CaCuV2O7 (P2/c): theory against experiment

Volume
- calculated, r2SCAN+U: 13.76 Å³/atom
- calculated, r2SCAN: 13.73 Å³/atom
- experiment: 13.67 Å³/atom (diffraction)